Formula	Space group	Case	Theory	Remark	Result	measured
NbHfTaC3	Imm2	constrained to the VHfTaC3 lattice	DFT (r2SCAN)	-	dimensionless electron–phonon coupling λ_el-ph 0.580; average distance an electron travels between collisions at 300 K 6.489 nm	-
GaAl3PSb3	Cm	-	hybrid DFT (HSE06)	-	conduction-band effective mass 0.13 m_0	-
RuPb2	I4/mcm	-	DFT (r2SCAN)	-	near-Fermi-level density of states (DOS, window half-width ≈ 0.4 eV) 0.823 states/eV per atom; largest normal-mode wavenumber at the simulation cell's Brillouin-zone center 171.3 cm-1	-
LaOBr	P4/nmm	-	hybrid DFT (HSE06)	-	theoretical E_gap 5.23 eV	band gap 5.35 eV (powder, diffuse reflectance)
Gd2Cu2GeSn	P-6m2	-	DFT (PBEsol)	-	theoretical density 8.639 g/cm3; avg. NN distance r_NN 2.694 Å; length of lattice vector a 4.333 Å; unit cell dimension c 7.481 Å; average nearest-neighbor distance at the 12-coordinate Gd site 3.124 Å	-
CdHg2Zn2Se5	R3m	-	DFT-LDA	-	formation energy from the elements -0.42 eV per atom	-
vacancy-ordered double perovskite Cs2TeCl6	-	-	DFT (r2SCAN)	-	theoretical E_gap 2.89 eV	optical gap 2.51 eV (powder, optical absorption edge)
Sn3Si2Ge	Imm2	(001) plane strained biaxially by -1%	MVS	-	theoretical E_gap 0.74 eV	-
Cu2SnSiO6	Pmm2	-	hybrid DFT (HSE06)	not the ground state; doubtful: two programs disagree under PBEsol	cell length b 8.794 Å	-
Ni6GeSi2	P-6	-	SevenNet-l3i5 (machine-learned potential)	doubtful: it relaxed to a cell whose proportions differ from the given one's by over 8%	formation energy from the elements -0.50 eV per atom	-
MgRhPtAu	Pmmm	-	vdW-DF-cx	-	near-Fermi-level density of states (DOS, window half-width ≈ 0.2 eV) 0.990 states/eV per atom; mean magnitude of the group velocity on the Fermi surface 3.619 10⁵ m/s	-
LiMgPtP	F-43m	-	DFT (PBEsol)	-	near-Fermi-level density of states (DOS, window half-width ≈ 0.2 eV) 0.128 states/eV per atom	-
Sn3S5Se	P31m	+1.5% biaxial strain in the (0001) plane, other dimensions held	r²SCAN+D3(BJ)	-	strain energy E_s 5.264 meV atom⁻¹; mean in-plane stress (negative in compression) 2.301 GPa	-
SrRhSn	P4/nmm	-	AM05	-	near-Fermi-level density of states (DOS, window half-width ≈ 0.4 eV) 0.765 states/eV per atom	-
Mg3RhGa2	Immm	-	optB86b-vdW	doubtful: it includes the strain energy of another functional's geometry	formation energy from the elements -0.34 eV per atom	-
In2B2AsP3	Pm	-	r²SCAN-L	doubtful: the gap is so narrow that the bands may be inverted	conduction-band effective mass 0.49 m_0	-
Ca2GaAl	R3m	-	HSE06+D3(BJ)	doubtful: differences from other cells or methods may come from unequal k-meshes, smearings or other settings	softest optical mode frequency at q = 0 (negative if unstable) 74.94 cm-1	-
NbTaV	Imma	shear strain of +3% between the [100] and [001] directions	DFT (r2SCAN)	without LO-TO splitting	highest-frequency Γ mode without LO–TO splitting 330 cm-1	-
PtPdNi4	F-43m	constrained to the MnPdNi4 lattice	DFT (PBEsol)	-	total magnetic moment per atom 0.51 Bohr magnetons per atom	-
9R-BaRuO3	-	under uniaxial strain of -3.6% in the [11-20] direction	r²SCAN+SOC	-	strain energy E_s 8.965 meV atom⁻¹; uniaxial normal stress (compression negative) -5.814 GPa	-
Ga2TeS	P63mc	under an applied pressure of 3 GPa	rVV10	-	atomic volume 25.0 Å^3/atom	-
Pb4S3Te	R3m	-	DFT (r2SCAN)	-	atomic volume 33.7 Å^3/atom	-
Mg2AsN3	Cmc21	-	DFT (PBEsol)	-	ε_s 9.1	-
HgZn2CdSSe3	Cm	-	DFT-LDA	doubtful: it includes the strain energy of another functional's geometry	formation energy from the elements -0.52 eV per atom	-
zinc-blende SiGe	-	-	vdW-DF-cx	-	theoretical E_gap 0.64 eV	Si0.5Ge0.5 (alloy, amorphous): optical gap 1.45 eV (film, hydrogenated a-Si,Ge:H, about 50 at.% Ge, glow discharge, Tauc plot)
LiCaScF6	P3	-	DFT (PBEsol)	-	bulk modulus B_0 93 GPa	-
NaTlS	P3m1	-	DFT (PBEsol)	-	formation energy from the elements -0.64 eV per atom	-
Cu4As	I4/m	+1.2% uniaxial strain along [110]	DFT (r2SCAN)	-	theoretical E_gap 0.00 eV	-
FrK2I2Br	Cm	-	hybrid DFT (HSE06)	-	theoretical min. direct gap 4.613 eV	-
Ga2BAs3	P3m1	-	HSE03	-	theoretical min. direct gap 0.589 eV	-
ScCd3AlO6	R3m	at 12 GPa	hybrid DFT (HSE06)	-	length of lattice vector a 3.268 Å; unit cell dimension c 44.14 Å; theoretical density 6.166 g/cm3; avg. NN distance r_NN 2.009 Å; d_min(Al–first shell) 1.816 Å; longest center-to-vertex distance in the Al coordination polyhedron 1.887 Å	-
NbNiPt	C2/c	-	DFT (PBEsol)	-	softest optical mode frequency at q = 0 (negative if unstable) 89.96 cm-1	-